| Crystal | Symmetry | System | measured | Method | Computed direct gap Eg,dir [eV] |
|---|---|---|---|---|---|
| rhombohedral BiSbSTe2 | No. 160 | 2D form, 1 layer | - | HSE06@PBE | 1.545 |
| anhydrite-type NaO4Cl | - | (001)-oriented surface, 7.1 Å film | - | DFT (PBEsol) | 5.982 |
| B1 CsCl | - | (001)-oriented surface, 6.9 Å film | bulk CsCl (Pm-3m): band gap = 8.3 eV | HSE06@PBE | 5.896 |
| chalcopyrite CuGaSe2 | - | (110)-oriented surface, 3.9 Å film | bulk CuGaSe2 (I-42d): band gap = 1.6 eV | DFT (PBEsol) | 1.891 |
| ScGaAlN3 | Imm2 | - | - | RPBE | 2.141 |
| rhombohedral PbSnO2 | No. 160 | (11-20)-oriented surface, 3.8 Å film | - | HSE06@PBE | 3.033 |
| orthorhombic Rb2S3 | No. 36 | (100)-oriented surface, 3.7 Å film | - | HSE06@PBE | 2.740 |
| rhombohedral B2NP | No. 160 | (11-20)-oriented surface, 7.2 Å film | - | DFT (PBE) | 0.828 |